First-principles data

Q: What does r²SCAN give for InAlBN3 [P3m1, No. 156]?
A: The density is 5.114 g/cm³, the mean distance to the nearest neighbour is 1.755 Å, the lattice constant a is 3.077 Å, the lattice constant c is 7.707 Å and the mean distance from the In site to its 4 nearest neighbours is 2.086 Å.

Task: estimate the GGA-PBEsol result for Sn2HfGeP4 [Cm, No. 8].
Answer: density 5.011 g/cm³, mean distance to the nearest neighbour 2.407 Å, lattice constant a 10.93 Å, lattice constant b 6.956 Å, lattice constant c 6.388 Å and β of the conventional cell 123.3 °

Q: What does GGA-PBEsol give for the Sc-Mg-Tl compound Sc2MgTl [Fm-3m, No. 225]?
A: The density is 6.038 g/cm³, the mean distance to the nearest neighbour is 3.053 Å, the lattice constant a is 7.051 Å and the mean distance from the Sc site to its 8 nearest neighbours is 3.053 Å.

Task: estimate the GGA-PBE result for the Nb-Ru-Ag compound Nb2Ru3Ag [R-3m, No. 166].
Answer: density 10.24 g/cm³, mean distance to the nearest neighbour 2.716 Å, lattice constant a 5.161 Å, lattice constant c 12.59 Å and mean distance from the Ru site to its 12 nearest neighbours 2.800 Å

Task: estimate the r²SCAN result for Sr2InPO6 [P4/mmm].
Answer: density 5.642 g/cm³, mean distance to the nearest neighbour 2.014 Å, lattice constant a 4.009 Å, lattice constant c 7.636 Å and mean distance from the P site to its 6 nearest neighbours 1.851 Å

Task: estimate the GGA-PBE result for the titanium molybdenum silicide TiMoSi4 [F222, No. 22].
Answer: density 5.111 g/cm³, mean distance to the nearest neighbour 2.517 Å, lattice constant a 4.691 Å, lattice constant b 8.288 Å, lattice constant c 8.561 Å and mean distance from the Mo site to its 10 nearest neighbours 2.669 Å

Task: estimate the GGA-PBEsol result for the rubidium tungsten oxide RbW2O6 [Fm-3m, No. 225].
Answer: density 7.762 g/cm³, mean distance to the nearest neighbour 2.033 Å, lattice constant a 7.775 Å and mean distance from the Rb site to its 12 nearest neighbours 2.749 Å

Q: What does GGA-PBE give for AlGa3As2Sb2 [P1] (P1 order with 46% unlike pairs)?
A: The density is 4.861 g/cm³, the mean distance to the nearest neighbour is 2.542 Å, the lattice constant a is 7.326 Å, the lattice constant b is 7.343 Å and the lattice constant c is 8.483 Å.

Task: estimate the GGA-PBEsol result for CdTiO3 [R3c].
Answer: density 6.173 g/cm³, mean distance to the nearest neighbour 1.942 Å, lattice constant a 5.336 Å, lattice constant c 13.63 Å and shortest distance from Cd to another atom 2.210 Å
In experiments on CdTiO3 (orthorhombic, Pnma), the density is 6.5 g/cm³ (298 K).

Q: What does GGA-PBEsol give for KBaSnNbO6 [F-43m, No. 216]?
A: The density is 6.015 g/cm³, the mean distance to the nearest neighbour is 2.170 Å, the lattice constant a is 8.115 Å and the mean distance from the Sn site to its 6 nearest neighbours is 2.073 Å.

Q: What does GGA-PBEsol give for antiperovskite Sc3BIn?
A: The density is 4.335 g/cm³, the mean distance to the nearest neighbour is 2.511 Å, the lattice constant a is 4.638 Å and the mean distance from the In site to its 12 nearest neighbours is 3.280 Å.
In experiments on Sc3BIn (Pm-3m), a = 4.56 Å (diffraction).

Task: estimate the PBE+D3(BJ) result for Bi2SbSe3 [P3m1].
Answer: density 7.603 g/cm³, mean distance to the nearest neighbour 2.906 Å, lattice constant a 4.163 Å, lattice constant c 22.60 Å and mean distance from the Se site to its first shell of neighbours 2.939 Å